First-principles data

Formula	Symmetry	Case	Theory	Remark	Computed E_g [eV]	experimental value
BiGa	#129	-	DFT (r2SCAN)	-	0.00	-
alpha-AlLiO2	#166	ε_biax = +1% in the (0001) plane	HSE06@PBE	-	7.71	-
Al2BiScO6	#146	-	hybrid DFT (HSE06)	-	4.13	-
SnHfO4	#115	-	hybrid DFT (HSE06)	-	3.37	-
Al2GaInSe6	#146	-	GW (G0W0@PBEsol)	-	0.84	-
SnCdMgGeO6	#146	+2% [1-100] uniaxial strain, lateral dimensions fixed	DFT (r2SCAN)	-	2.07	-
HfSSe	#156	uniaxial strain ∥ [0001]: -4.5%	HSE06@PBE	-	1.19	-
AuNi2Sn	Amm2	-	PW91	-	0.00	-
Sn8PtPd	#21	-	PW91	-	0.00	-
SiO2	#141	-	HSE06@PBE	-	8.17	SiO2 (phase not stated): band gap 9.0 eV (indirect)
beta-Ge3N4	-	-	SCAN	-	2.59	-
GeSiO4	#186	-	DFT (PBEsol)	-	3.98	-
HfZrSi2O8	I-4m2	+3% uniaxial strain along [001], other dimensions held	AM05	-	4.30	-
PdMgTe4	#14	+1% biaxial strain parallel to (010), zero out-of-plane strain	DFT (PBE)	-	0.00	-
Zn6GaAl3O12	Cm	-	DFT (r2SCAN)	-	2.07	-
YScN2	P4/mmm	-	hybrid DFT (HSE06)	-	0.95	-
Zn2MgS3	#156	-	GW (G0W0@PBE)	-	3.77	-
TaScP2	#194	-	DFT (PBEsol)	-	0.00	-
double perovskite TiCa2SiO6	-	+4.5% biaxial strain parallel to (001), zero out-of-plane strain	DFT (PBE)	-	2.13	-
CdS	Cmcm	on the lattice of MnS	HSE03	-	1.74	unstrained CdS (P63mc): band gap 2.4 eV (bulk)
LiIO3	P63	-	r²SCAN+D3(BJ)	-	3.67	band gap 4.37 eV (room-temperature experimental gap)
MgZnO2	R-3m	-	DFT (PBE)	-	2.42	Mg0.5Zn0.5O (alloy): band gap 4.5 eV (film)
Al2ScYN4	#10	ε_biax = -0.5% in the (001) plane	optB88-vdW	-	0.73	-
CrSnO5	#6	at the lattice parameters of SnMoO5	DFT (r2SCAN)	doubtful: the gap is so narrow that the bands may be crossed or inverted	0.11	-
Zn3CaO4	#156	-	DFT (PBEsol)	-	1.03	-
Y2Ga2AlInN6	P1	+0.75% uniaxial strain along [001]	HSE06@PBE	-	3.51	-
SnGeSeTe	#160	ε_biax = +1.5% in the (0001) plane	B3LYP	doubtful: the step to a band edge, which was taken from another method's bands, may not hold here	0.88	-
Mo2WNbS5Se3	-	free-standing 2D crystal	DFT (PBE)	-	0.00	-
Ga3P2N	Cc	+3% uniaxial strain along [100]	HSE06@PBE	-	1.75	-
SiGe	Pm	-	PBE+D2	-	0.30	Si0.5Ge0.5 (alloy, amorphous): optical gap 1.45 eV (film, hydrogenated a-Si,Ge:H, about 50 at.% Ge, glow discharge, Tauc plot)
LaLuTa2O8	C2	-2.4% biaxial strain in the (100) plane	HSE06@PBE	-	5.88	-
TaAlO4	#8	50% unlike-species pairs, Cm ordering	hybrid DFT (HSE06)	-	5.15	-